Computed values

According to r2SCAN, MgAlInHfO6 (space group R3, rhombohedral) has a computed Eg of 4.37 eV.
According to SG4, cubic ReO3 has a V/N of 13.4 Å3/atom. Experiment gives it a volume of 13.02 Å³/atom (diffraction).
At the AM05 level, Na2AgBiS4 (space group P-42c, tetragonal) (ordered P-4 structure with 67% unlike-atom pairs) (remark: doubtful: it includes the strain energy of another functional's geometry) shows a total energy with respect to the I-4-ordered phase of 36.73 meV/atom.
At the HSE06 level, CeLi2In (space group P4/mmm, tetragonal) shows a D(E) averaged from about 0.2 eV below to about 0.2 eV above EF of 0.431 states/eV per atom and a ⟨vF⟩ of 6.138 10⁵ m/s.